* monoclinic H2 O4 S1 [C2/c], at 6 GPa: PET-OMAD-S+D3(BJ) (machine-learned potential) volume 8.5 Å³/atom [expt.: H2 O4 S1 (C2/c) at ambient pressure: volume = 11.15 Å³/atom (diffraction)]
* tetragonal Ge2 Ta1 [P4/nmm]: PET-OMAD-S (machine-learned potential) volume 16.6 Å³/atom [expt.: Ge2 Ta1 (P6222): volume = 15.79 Å³/atom (diffraction)]